DFT results

cubic Pt7Al in Fm-3m, cubic, +3% uniaxial strain along [111] by HSE06 => theoretical electronic band gap 0.00 eV
Ti5Ir in C2/m by rev-vdW-DF2 => density of states within about 0.2 eV of the Fermi energy 1.467 states/eV per atom
monoclinic TaNb5C3Te6 in Cm, monoclinic, on the lattice of TaNb5C3Se6 by r²SCAN+D3(BJ) => average nearest-neighbor distance ⟨dNN⟩ 2.426 angstrom, mean distance d_avg of the 3 nearest atoms from the Te site 2.759 angstrom
monoclinic GaIn3As2Sb2 in Pm, monoclinic by LDA (remark: doubtful: it includes the strain energy of another functional's geometry) => ΔEf -0.12 eV atom⁻¹
orthorhombic MgSbF5 in Immm, orthorhombic by LDA (remark: doubtful: it includes the strain energy of another functional's geometry) => ΔEf -2.91 eV atom⁻¹
orthorhombic Mn2Ni4PtPd in Pmmm, orthorhombic, +2.25% biaxial strain in the (001) plane, other dimensions held by HSE06 => magnetization M 1.56 μ_B/atom
Ga2SSeTe in Cm by LDA => ΔEf -0.48 eV atom⁻¹
Hf2PtGe in P21/m, +0.5% biaxial strain in the (001) plane by PET-OMat-S (machine-learned potential) => volume 19.1 Å³/atom
hexagonal KVSe2 in P63/mmc, hexagonal by MACE-MPA-0 (machine-learned potential) => minimum optical phonon frequency ω_min at the Γ point (imaginary modes negative) 36.50 cm^-1
rhombohedral KIrTe2 in R-3m, rhombohedral by MACE-MPA-0 (machine-learned potential) => bulk modulus B0 40 GPa
MnCo2Ni5 in Cmmm by LDA => density of states within about 0.2 eV of the Fermi energy 1.306 states/eV per atom, spin polarisation near the Fermi level -28.37 %, maximum local spin moment 2.525 μ_B
trigonal Ta2WSiC4 in P3m1, trigonal by rSCAN => density of states within about 0.2 eV of the Fermi energy 0.456 states/eV per atom
monoclinic Cd2HgBeTe4 in Cm, monoclinic by PBEsol => electron band mass 0.06 m_e
Pt by GFN1-xTB (tight binding) => C11 197.9 GPa, C12 190.9 GPa, C44 -22.99 GPa; vs measured: C11 347 GPa (cubic, single crystal, 298 K), C12 251 GPa (cubic, single crystal, 298 K), C44 76.5 GPa (single crystal, 300 K)
cubic ScNi4Li in F-43m, cubic by SevenNet-l3i5 (machine-learned potential) => minimum optical phonon frequency ω_min at the Γ point (imaginary modes negative) 120.3 cm^-1
C2H7N3O2 in P-1, -1.2% biaxial strain in the (010) plane by r2SCAN => theoretical electronic band gap 4.05 eV
Sr2TeSeV4O16 in C2/m, +1.5% uniaxial strain along [100], other dimensions held by PBEsol (remark: doubtful) => hole conductivity effective mass (directional harmonic mean) 3.224 m_e
cubic CuCr2S4 in Fd-3m, cubic, started as I41/amd by PET-OMat-S (machine-learned potential) => ΔEf -0.64 eV atom⁻¹
orthorhombic Cd3ZnS3Se in Amm2, orthorhombic by r²SCANh => theoretical electronic band gap 1.91 eV
orthorhombic Mg2Be3Se4Te in Imm2, orthorhombic by HSE06 => ρ 4.006 g/cc, average nearest-neighbor distance ⟨dNN⟩ 2.372 angstrom, length of lattice vector a 3.866 angstrom, b lattice parameter 3.895 angstrom, unit-cell parameter c 28.58 angstrom, mean distance d_avg of the 4 nearest atoms from the Be site 2.310 angstrom
rock-salt GaTe in Fm-3m, cubic by r²SCAN+D4 => volume 24.7 Å³/atom; vs measured: GaTe (C2/m): volume 29.94 Å³/atom (diffraction)
monoclinic C6H5NO3 in P21/m, monoclinic by r²SCAN+D3(BJ) => hole conductivity effective mass (directional harmonic mean) 2.662 m_e
rhombohedral Pb3Cd2S3Te2 in R3m, rhombohedral, -1.5% uniaxial strain along [1-100] by PET-MAD-S 1.6 (machine-learned potential) => strain energy per atom 0.859 meV atom⁻¹, longitudinal stress in uniaxial tension (+) or compression (−) -0.665 GPa
tetragonal Hg3Zn2S5 in I-4m2, tetragonal, +0.5% uniaxial strain along [001] by Stillinger-Weber (force field) => volume 22.9 Å³/atom